Computed values

r2SCAN+D4 run on Ga2Se5 [C2/m] finished: volume = 25.1 Å³/atom
r2SCAN meta-GGA run on RbNiInCl6 [P312] finished: volume = 29.2 Å³/atom
r2SCAN+SOC run on hR24-WB3 [R-3m] finished: volume = 9.1 Å³/atom
GGA-PBEsol run on Ag4Al3 [Fmmm] finished: volume = 16.1 Å³/atom
MACE-MPA-0 (machine-learned potential) run on CrMn5 [Amm2] finished: volume = 11.3 Å³/atom
HSE06 hybrid DFT run on Mg2SSe [Pmn21] finished: volume = 24.3 Å³/atom
GGA-PBEsol run on GdIn [R-3m] finished: volume = 26.2 Å³/atom; vs lab value: GdIn (P4/mmm): volume = 26.70 Å³/atom (diffraction)
EAM (force field) run on Ta2Al [I41/amd] finished: volume = 17.5 Å³/atom
r2SCAN meta-GGA run on Ti6CoNi2Pd3 [Cmmm] finished: volume = 14.2 Å³/atom
r2SCAN meta-GGA run on Fe2PtNi9 [Cmmm] finished: volume = 11.2 Å³/atom
PET-OMat-S (machine-learned potential) run on Al4N2PSb [Amm2] finished: volume = 16.5 Å³/atom
r2SCAN meta-GGA run on CoCuSnBi [P3m1] finished: volume = 18.7 Å³/atom
PET-OMAD-S (machine-learned potential) run on Hf3Zr3C2P2 [Cm] finished: volume = 15.9 Å³/atom
GGA-PBEsol run on BaAsF [C2/m] finished: volume = 23.8 Å³/atom
r2SCAN+SOC run on L12 YPd3 finished: volume = 17.2 Å³/atom; vs lab value: volume = 16.83 Å³/atom (diffraction)
GGA-PBEsol run on RhSb2 [P21/c] finished: volume = 21.7 Å³/atom; vs lab value: volume = 21.58 Å³/atom (diffraction)
r2SCAN meta-GGA run on LaPtPd4 [Cmmm] finished: volume = 18.4 Å³/atom
PET-OMat-S (machine-learned potential) run on Rb2HgGeSe4 [I-42m] finished: volume = 31.7 Å³/atom
r2SCAN meta-GGA run on Mg4SnTe5 [Imm2] finished: volume = 35.8 Å³/atom
PET-OMat-S (machine-learned potential) run on Pd2CoCuIn8 [I4/mmm] finished: volume = 21.6 Å³/atom
GGA-PBEsol run on BaCu2Se2 [Pnma] finished: volume = 20.7 Å³/atom; vs lab value: volume = 21.78 Å³/atom (diffraction)
PET-OMAD-S+D3(BJ) (machine-learned potential) run on Mo3S2Se3Te [Cm] finished: volume = 18.5 Å³/atom
BEEF-vdW run on HfMoGe [Pnma] finished: volume = 17.3 Å³/atom
r2SCAN meta-GGA run on Ti5Mn4Cu [P4/mmm] (remark: doubtful) finished: volume = 13.8 Å³/atom
r2SCAN+D3(BJ)-ATM run on beta-NaFeO2-type LiInS2 finished: volume = 22.5 Å³/atom; vs lab value: volume = 22.43 Å³/atom (diffraction)
GGA-PBEsol run on In4GaAs3N2 [C2/m] finished: volume = 18.3 Å³/atom
GGA-PBEsol run on stannite Cu2HgGeTe4 [I-42m] finished: volume = 28.0 Å³/atom
GGA-PBEsol run on SrFe2NAs [Cmcm] finished: volume = 13.8 Å³/atom
GGA-PBEsol run on RbBiF6 [R-3] finished: volume = 17.5 Å³/atom; vs lab value: volume = 16.93 Å³/atom (diffraction)
r2SCAN meta-GGA run on Mo2As3 [P-6m2] finished: volume = 17.8 Å³/atom
r2SCAN meta-GGA run on Ti2NiZn5 [I4/mmm] finished: volume = 13.9 Å³/atom
HSE06 hybrid DFT run on Na2HgGeS4 [Fmm2] finished: volume = 25.3 Å³/atom